Q: What does diffusion Monte Carlo on cohesion (with LDA's fixed nodes) give for Ba3ScB9O18 [P6_3/m]?
A: The diffusion Monte Carlo cohesive energy is 6.65 eV atom⁻¹.

Q: What does r²SCAN+U give for barium hexatitanate [P-1]?
A: The ΔHf is -3.34 eV atom⁻¹.

Q: What does HSE06 give for BiSc(BO3)2 [R-3]?
A: The calculated smallest valence-to-conduction band separation at the same k-point is 5.34 eV.

Q: What does vdW-DF3-opt2 give for tungsten sulfoselenide [P-6m2]?
A: The volumetric mass density is 8.54 g cm⁻³ and the formation energy ΔEcp relative to the most competing phases is 12 meV atom⁻¹.

Q: What does r²SCAN give for manganese monogermanide [P6_3/mmc]?
A: The ΔHf is -0.12 eV atom⁻¹.

Q: What does r²SCAN give for the MgRh2P (201) surface [Pnma]?
A: The surface energy per unit area is 1.37 J/m^2.

Task: estimate the r²SCAN+U+rVV10 result for CuMo2O7 [P2/c].
Answer: maximum local magnetic moment 0.76 μB, μ_0M_s 0.00 T and lowest energy among non-FM spin configurations, referenced to FM -7 meV per magnetic atom

Task: estimate the r²SCAN result for chalcopyrite copper aluminum ditelluride.
Answer: bulk modulus B0 56 GPa

Q: What does r²SCAN give for the MnFe2B4 (114) surface [Immm]?
A: The work function φ is 4.62 eV.

Task: estimate the r²SCAN result for NaHgPO4 [Cmcm].
Answer: fully quasi-harmonic mean linear thermal expansivity at T = 300 K computed with r2SCAN 18.9 ppm/K, percentage of the positive CTE contribution offset by negative-Grüneisen modes at 300 K (r2SCAN) 0.00 %, minimum principal CTE α_min at 300 K (r2SCAN) 5.1 ppm/K and maximum coefficient of linear thermal expansion in any direction at 300 K (r2SCAN) 23.9 ppm/K

Q: What does the RPA on formation and cohesion (on r²SCAN's orbitals) give for rock-salt barium polonide?
A: The energy of formation from the elements within the RPA is -1.89 eV atom⁻¹ and the atomisation energy per atom within the random phase approximation (RPA) is 3.91 eV atom⁻¹.

Task: estimate the r²SCAN result for Na3PdIn3O8 [R-3m].
Answer: magnetization M 0.00 μB per atom

Task: estimate the HSE06 result for Cu2B2Se3S [C2].
Answer: magnetization M 0.00 μB per atom

Q: What does r²SCAN give for BaTcO3 [Pm-3m]?
A: The ΔHf is -2.41 eV atom⁻¹.

Q: What does r²SCAN give for Y3O [R-3c]?
A: The bulk modulus B0 is 71 GPa.

Task: estimate the r²SCAN result for the MnFe2Co3 (103) surface [P4/mmm].
Answer: surface energy per unit area 2.68 J/m^2

Q: What does r²SCAN give for potassium stannate [Pnma]?
A: The magnetization M is 0.00 μB per atom.

Q: What does r²SCAN give for SrCuF4 [I4/mcm]?
A: The bulk modulus B0 is 74 GPa.

Task: estimate the r²SCAN result for Ca2NdNbO6 [P21].
Answer: volume per atom 13.4 Å³/atom

Q: What does PBEsol+DMFT at 600 K with a fixed double counting, paramagnetic give for Mn2GaGe [I4mm]?
A: The Eg (DMFT, paramagnetic) is 0.0 eV, the largest instantaneous local magnetic moment along one axis from DMFT is 3.26 μB and the largest long-lived local moment of the paramagnet along a single axis from dynamical mean-field theory is 2.90 μB.

Q: What does r²SCAN+rVV10 give for Li2CaI4 [Cmmm]?
A: The volume per atom is 32.4 Å³/atom.

Q: What does r²SCAN, harmonic give for alpha-lithium aluminate [R-3m]?
A: The lowest zone-centre optical mode frequency calculated with r2SCAN (negative if imaginary) is 258 cm^-1, the highest Γ-point phonon frequency without LO-TO splitting (r2SCAN) is 733 cm^-1, the lowest phonon frequency at cell-doubling wave vectors from r2SCAN (negative values denote imaginary modes) is 110 cm^-1, the max. imag. phonon freq. (r2SCAN, listed as negative, 0 if none) is 0 cm^-1, the r²SCAN maximum phonon frequency ω_max is 856 cm^-1 and the mode-averaged phonon frequency ω_avg from the r2SCAN meta-GGA is 459 cm^-1.

Task: estimate the the RPA on the volume (on r²SCAN's orbitals) result for indium germanate [Fd-3m].
Answer: RPA atomic volume 10.43 Å³/atom
Measurements on In2Ge2O7 (C2/m) find a volume of 12.73 Å³/atom (300 K, diffraction).

Q: What does r²SCAN give for BaSF [Cmce]?
A: The calculated energy gap is 2.20 eV.
Experimentally, BaSF (C2/m) has a band gap of 2.7 eV (optical reflectance).

Task: estimate the r²SCAN result for the (105) surface of ThRu2Si2 [I4/mmm].
Answer: work function φ 3.63 eV

Q: What does the RPA on the bulk modulus (on r²SCAN's orbitals) give for La2InGa2 [Cmmm]?
A: The random phase approximation (RPA) bulk modulus B is 59.3 GPa.

Task: estimate the HSE06 result for PdCrO4 [Cmmm].
Answer: calculated smallest valence-to-conduction band separation at the same k-point 1.75 eV and calculated band gap with SOC 1.48 eV

Q: What does r²SCAN+rVV10 give for Na2CuP [Cmcm]?
A: The volumetric mass density is 3.05 g cm⁻³, the formation energy ΔEcp relative to the most competing phases is -39 meV atom⁻¹ and the atomisation energy per atom is 2.94 eV atom⁻¹.

Task: estimate the the RPA on formation and cohesion (on r²SCAN's orbitals) result for 1T-platinum disulfide.
Answer: energy of formation from the elements within the RPA -0.36 eV atom⁻¹ and atomisation energy per atom within the random phase approximation (RPA) 4.05 eV atom⁻¹
In the lab, it shows a formation enthalpy of -108.8 kJ/mol and a cohesive energy of 4.25 eV per atom (heats of formation).

Q: What does r²SCAN+U give for scheelite-type lithium gadolinium molybdate [I-4]?
A: The volumetric mass density is 5.38 g cm⁻³ and the formation energy ΔEcp relative to the most competing phases is 5 meV atom⁻¹.
Measurements on LiGdMo2O8 (scheelite, I41/a) find a density of 5.25 g/cm³ (single crystal, X-ray).

Task: estimate the r²SCAN+DMFT at 600 K, paramagnetic result for nickel chromate [Cmcm].
Answer: largest instantaneous local magnetic moment along one axis from DMFT 1.85 μB, largest long-lived local moment of the paramagnet along a single axis from dynamical mean-field theory 1.78 μB and Eg (DMFT, paramagnetic) 1.9 eV

Q: What does r²SCAN give for Ni2MnGa [I4/mmm]?
A: The relative gain in the moments on expanding the lattice by 1% in volume is 0.52 %.